First-principles data

1. wurtzite AlN in P63mc: PBEsol hole effective mass (harmonic mean over directions) 0.673 m0
2. Ba$_{2}$S$_{3}$ in I4$_{1}$md, +4.5% axial strain in the [001] direction: PBEsol hole effective mass (harmonic mean over directions) 1.339 m0, strain-induced change in total energy 8.817 meV per atom, axial stress under uniaxial loading (tensile positive) 2.202 GPa
3. HfZrS$_{2}$Se$_{2}$ in P3m1, (0001) plane strained biaxially by +2.4%: PBE+D3(BJ) volume 24 Å³ per atom
4. ZrCrN2 in P-6m2: r²SCAN+rVV10 volume 11 Å³ per atom
5. MgCd$_{2}$ZnO$_{4}$ in Pm, +2% axial strain in the [001] direction: PBEsol calculated electronic band gap 0.5 eV
6. Sn$_{2}$S$_{3}$Se in Ima2, (001) plane strained biaxially by +1%, remaining dimensions unchanged: optB86b-vdW calculated electronic band gap 0.7 eV
7. GeSiO4 in Cmmm, at 6 GPa: PBEsol calculated minimum direct band gap 3.336 eV
8. TaNbAsP in Imm2: r2SCAN distance from tantalum to the furthest atom in its first coordination sphere 2.605 Å
9. Hf$_{4}$TiN$_{5}$ in I4/mmm: PBE volume 11 Å³ per atom
10. alpha-tin in Fd$\bar{3}$m: PBE lattice parameter a 6.656 Å, density ρ 5.347 g cm⁻³, average nearest-neighbour interatomic distance 2.882 Å, shortest interatomic distance involving Sn 2.882 Å [measured: a = 6.5 Å (α (gray tin), diamond, 286 K), density 5.77 g/cm³ (α (gray), 293 K)]
11. SnSi4Ge5 in I-4, +1% uniaxial strain along [001]: HSE06@PBE calculated electronic band gap 1.0 eV
12. Ti$_{2}$Si$_{3}$C$_{5}$ in R3m: PET-OMat-S (machine-learned potential) bulk elastic modulus 180 GPa
13. MoNbRe$_{2}$ in C2/m: PBEsol enthalpy of formation 0.0 eV per atom
14. KVSiO$_{4}$ in P6$_{3}$: PBE+U magnetization M 0.3 μ_B/atom
15. ZrMoN$_{2}$ in P$\bar{6}$m2: PBEsol DOS within ~0.2 eV of E$_{F}$ 0.522 states/eV per atom, average v$_{F}$ 2.689 10⁵ m/s
16. HgZn2Sn3P6 in P-4m2: PET-MAD-S 1.6 (machine-learned potential) min. optical phonon freq. at Γ (imag. as negative) 38.05 cm^-1
17. Mo$_{4}$Re in C2/m, (001) plane strained biaxially by -1%: LAK DOS within ~0.2 eV of E$_{F}$ 0.708 states/eV per atom
18. NiPdGe$_{2}$ in P2$_{1}$/m: SCAN (remark: doubtful: it includes the strain energy of another functional's geometry) enthalpy of formation -0.4 eV per atom
19. SnGeO$_{4}$ in I$\bar{4}$m2, -1.2% axial strain in the [001] direction: r2SCAN volume 12 Å³ per atom
20. Mo$_{4}$BCP$_{2}$ in P$\bar{3}$m1: SevenNet-0 (machine-learned potential) enthalpy of formation -0.5 eV per atom
21. Th$_{5}$Sn$_{3}$ in P6$_{3}$/mcm: PET-OMat-S (machine-learned potential) enthalpy of formation -0.5 eV per atom [measured: formation enthalpy -510.4 kJ/mol (298 K, direct synthesis calorimetry)]
22. In4GaAlN6 in Cm, +2% uniaxial strain along [001]: revPBE calculated electronic band gap 0.3 eV
23. SnSi$_{5}$C$_{6}$ in P3m1: GFN1-xTB (tight binding) elastic stiffness constant C$_{13}$ 82.60 GPa, elastic stiffness constant C$_{33}$ 424.6 GPa, elastic stiffness constant C$_{44}$ 96.80 GPa
24. HfCoNiSi$_{2}$ in I$\bar{4}$m2: PET-OMat-S (machine-learned potential) volume 13 Å³ per atom